trigonal ordered HfS1.75Se0.25 (P3m1, #156) was studied in LDA, where its computed smallest direct gap equals 1.184 eV. Within PBEsol, rhombohedral ordered Mg0.5Zn0.5GeO3 (R3, #146) is found to have a mean electron effective mass of 0.28 electron masses. In3Al3Sb3PAs2 (Cm) (at 2 GPa) was studied in CHGNet 0.3.0 (machine-learned potential) (remark: doubtful: it relaxed to a cell whose proportions differ from the given one's by over 8%), where its volume equals 27 Å³ per atom. Sc2CO (P-6m2) was studied in LDA, where its volume equals 13 Å³ per atom. YLuO3 (P3m1) (-1.5% biaxial strain in the (0001) plane) was studied in HSE06@PBE, where its computed smallest direct gap equals 5.881 eV. Within r2SCAN, triclinic Na4CuPdF8 (sodium copper palladium fluoride) (P-1, #2) (+1.6% equibiaxial strain in (100), other strain components zero) (remark: doubtful) is found to have a computed band gap of 1.2 eV. A freestanding sheet of platinum diselenide was studied in PET-OMAD-S (machine-learned potential), where its lowest optical phonon at the zone centre (negative if imaginary) equals 177.8 cm⁻¹. Within SCAN, tetragonal MnFePt6 intermetallic (P4/mmm, #123) is found to have a net magnetic moment of 1.2 μB per atom. monoclinic LaYNb2O8 (lanthanum yttrium niobium oxide) (C2, #5) (shear strain of +2.25% between the [100] and [010] directions) was studied in MACE-MPA-0 (machine-learned potential), where its energy relative to the unstrained cell equals 0.768 meV/atom and its shear stress equals 0.806 GPa. monoclinic ordered Hf0.5Ti0.5N (C2, #5) (-1.2% isotropic strain within the (001) plane) was studied in PET-MAD-S 1.6 (machine-learned potential), where its energy relative to the unstrained cell equals 3.747 meV/atom and its mean in-plane stress, positive in tension equals -4.731 GPa. Within HSE06@PBE, a freestanding sheet of ordered Bi2Se0.5Te2.5 (ΔL/L0 = +3.6% along the in-plane direction orthogonal to a shortest lattice vector, other dimensions clamped) is found to have a computed band gap of 1.0 eV. Within LAK, orthorhombic Ga3Al3P5As (Pmm2, #25) (uniaxial strain ∥ [100]: +1%) is found to have a computed smallest direct gap of 2.213 eV. rhombohedral TlAl7 intermetallic (R-3m, #166) was studied in LDA, where its density equals 4.611 g/cm³, its mean distance to the nearest neighbour equals 2.807 Å, its lattice constant a equals 2.943 Å, its lattice constant c equals 56.65 Å and its mean distance from the Tl site to its 12 nearest neighbours equals 3.108 Å. Within PBEsol, W3Mo4 (R3m) (-0.75% uniaxial strain along [0001]) is found to have a mean transverse strain of 0.255 %. In the lab, unstrained PbCl2 (Pnma) shows a volume of 25.91 Å³/atom (diffraction). cotunnite (lead(II) chloride) (+3.6% isotropic strain within the (010) plane) was studied in PBEsol, where its volume equals 27 Å³ per atom. Within r2SCAN, Cs2Co3TiF12 (C2/m) is found to have a largest spin moment on one atom of 2.750 μB. Within PBEsol, YSc2AlN4 (P2/m) (remark: without LO-TO splitting) is found to have a highest zone-center phonon frequency of 686 cm⁻¹. trigonal Hf2SnO6 (hafnium tin oxide) (P-3m1, #164) (at 7.5 GPa) was studied in PBEsol (remark: without LO-TO splitting), where its highest zone-center phonon frequency equals 616 cm⁻¹. Pd4Se3S5 (R3) (+1.6% biaxial strain in the (0001) plane, other dimensions held) was studied in PBEsol, where its density of states within about 0.4 eV of the Fermi level equals 0.585 states/eV per atom, its energy relative to the unstrained cell equals 5.637 meV/atom and its mean in-plane stress, positive in tension equals 3.404 GPa. rhombohedral ordered EuIn0.5Al1.5 (R-3m, #166) was studied in PBEsol, where its net magnetic moment equals 2.3 μB per atom. A freestanding sheet of antimony sulfide (biaxial strain ε∥ = +1.5%) was studied in PBE, where its electron affinity equals 4.3 eV. SiGe (P63mc) (-4.5% biaxial strain in the (0001) plane) was studied in PBEsol, where its energy relative to the unstrained cell equals 58.73 meV/atom and its mean in-plane stress, positive in tension equals -10.21 GPa. monoclinic ordered Ge0.5Si0.5O2 (Cc, #9) was studied in PBE, where its density equals 2.395 g/cm³, its mean distance to the nearest neighbour equals 1.683 Å, its lattice constant a equals 9.922 Å, its lattice constant b equals 10.54 Å, its lattice constant c equals 9.849 Å and its β of the conventional cell equals 117.5 °. In experiments on YRh3B (Pm-3m), the volume is 14.44 Å³/atom (diffraction). Within SCAN, cubic perovskite YRh3B is found to have a volume of 14 Å³ per atom. Within MACE-MPA-0 (machine-learned potential), orthorhombic In2NAs (Pmn21, #31) (+1.2% isotropic strain within the (001) plane) is found to have an energy relative to the unstrained cell of 2.461 meV/atom and a mean in-plane stress, positive in tension of 1.499 GPa. Measurements on unstrained Cs2AgBiBr6 (cubic double perovskite, Fm-3m) find a band gap of 2.05 eV (powder, UV-Vis absorption). Cs2AgBiBr6 (Fm-3m) (-1.5% uniaxial strain along [111]) was studied in HSE06@PBE, where its computed band gap equals 2.0 eV. Within PBE, tetragonal hafnium germanate (I-4m2, #119) (with the lattice vectors of HfTiO4) is found to have a computed band gap of 2.6 eV. rhombohedral ordered Ga0.5Al0.5P (R3m, #160) (+2% isotropic strain within the (11-20) plane) was studied in GFN1-xTB (tight binding), where its energy relative to the unstrained cell equals 7.617 meV/atom and its mean in-plane stress, positive in tension equals 2.723 GPa. Within r2SCAN, monoclinic GeSn2N4 (Pm, #6) is found to have a computed band gap of 0.9 eV. MnCo7 (P4/mmm) (+1% biaxial strain in the (110) plane) was studied in MEAM (force field), where its energy relative to the unstrained cell equals 2.350 meV/atom and its mean in-plane stress, positive in tension equals 3.326 GPa. hexagonal W6ZnSiSe6 (P-6, #174) (at 3 GPa) was studied in PBE, where its density of states within about 0.4 eV of the Fermi level equals 0.304 states/eV per atom. Within PBE0@PBE, Pb5Ge3O8 (Cm) is found to have a computed smallest direct gap of 2.482 eV.